DFT results

TaRhAgCu [F-43m] by PET-OMat-S (machine-learned potential) → formation enthalpy 0.1 eV/atom
Ga2AlB2Sb5 [Cm] by r2SCAN meta-GGA → min. optical phonon freq. at Γ (imag. as negative) 49.34 cm-1
ZnS [R3m] by r2SCAN meta-GGA → cell volume per atom 20 Å^3/atom [experimental value: ZnS (8-layer polytype, P63mc): volume = 19.71 Å³/atom (diffraction)]
CdV2O6 (cadmium metavanadate) [Amm2] by DFT-LDA → m_e* 1.31 m_0
Y3CuPbS7 [P63] by r2SCAN+SOC (remark: doubtful: it includes the strain energy of another functional's geometry) → formation enthalpy -1.6 eV/atom
B7NP6 [R3] by PET-OMat-S+D3(BJ) (machine-learned potential) → min. optical phonon freq. at Γ (imag. as negative) 307.1 cm-1
ordered K0.5Rb0.5TlO [Cm] by r2SCAN+D3(BJ)-ATM → reciprocal of the direction-averaged inverse hole effective mass 1.650 m_0
TeSeO4 [Ima2] by HSE06 hybrid DFT (remark: doubtful: two programs disagree under PBEsol) → lattice constant c 4.545 angstrom